Calculated properties

PBEsol+U run on CaHe2SnF6 in Fm-3m finished: calculated minimum direct energy gap = 5.948 eV
PET-OMAD-S+D3(BJ) (machine-learned potential) run on In4GaSb5 in Imm2 (remark: without LO-TO splitting) finished: maximum zone-center phonon frequency (no LO-TO splitting) = 209 cm⁻¹
r²SCAN run on Cu₃Sn in No. 194 finished: unit-cell parameter a = 5.537 Å, unit cell dimension c = 4.238 Å, mass per unit volume = 9.129 g/cm³, mean nearest-neighbour (NN) spacing = 2.610 Å, min. Cu–1NN distance = 2.572 Å, distance from copper to the furthest atom in its first coordination sphere = 2.965 Å; vs experiment: Cu3Sn (phase not stated): density 8.9 g/cm³ (298 K)
GGA-PBEsol run on Ti₂ZrNi in No. 123, at the lattice parameters of Ti₂NbNi finished: mean nearest-neighbour (NN) spacing = 2.630 Å, mean distance d_avg of the 14 nearest atoms from the Zr site = 2.936 Å
r²SCAN run on WPt₅ in No. 189, at 3 GPa finished: lowest zone-center optical phonon frequency (negative if imaginary) = 76.08 cm⁻¹
AM05 run on Ti2Ag in I4/mmm finished: formation energy per atom = -0.07 eV per atom; vs experiment: formation enthalpy -6.901 kJ/mol (powder, direct synthesis calorimetry)
TM run on LiZrIrPb in F-43m finished: calculated minimum direct energy gap = 1.953 eV
r²SCAN run on Zr₂Co₂Ag in No. 71, biaxial ε∥ = +0.75%, (001) plane (remark: without LO-TO splitting) finished: maximum zone-center phonon frequency (no LO-TO splitting) = 300 cm⁻¹